HSE06 hybrid DFT run on perovskite KNiF3 [Pm-3m] (remark: in its own antiferromagnetic order) finished: magnetic moment = 0.00 μ_B/atom
r²SCAN0 run on 1T-vanadium dichloride finished: V spin magnetic moment ms = 2.52 μ_B
BEEF-vdW, with its ensemble's spread run on orthorhombic PdS2 [Pbca] finished: formation energy per atom = -0.25 eV/atom; vs measured: formation enthalpy -18.7 kcal/mol, or -0.27 eV/atom (298 K)
vdW-DF2 run on perovskite YTiO₃ [Pnma, no. 62] finished: atomic volume = 12.3 A^3/atom; vs measured: volume 11.55 Å³/atom (293 K, diffraction)
revPBE run on cubic perovskite potassium trifluorozincate (remark: of the electrons alone, at long wavelengths) finished: refractive index (RI) = 1.53, Δn = 0.000; vs measured: refractive index 1.53 (at 589 nm)
rVV10 run on lawrencite (FeCl2) [R-3m] (remark: in its own antiferromagnetic order) finished: magnetic moment = 0.00 μ_B/atom; vs measured: saturation moment per atom 1.467 μB (single crystal, in a saturating field, 4.2 K, saturation magnetisation above the metamagnetic transition)
rev-vdW-DF2 run on YTe₃ (yttrium tritelluride) [Cmcm, no. 63] finished: longitudinal wave velocity vl = 3.40 km/s, transverse sound velocity = 1.90 km/s, θD = 195 K; vs measured: Debye temperature 184 K (in the charge-density-wave state, from the low-temperature heat capacity, on a single crystal)
SCAN run on α-VIr [Cmmm, no. 65] finished: atomic volume = 13.3 A^3/atom; vs measured: volume 13.67 Å³/atom (diffraction)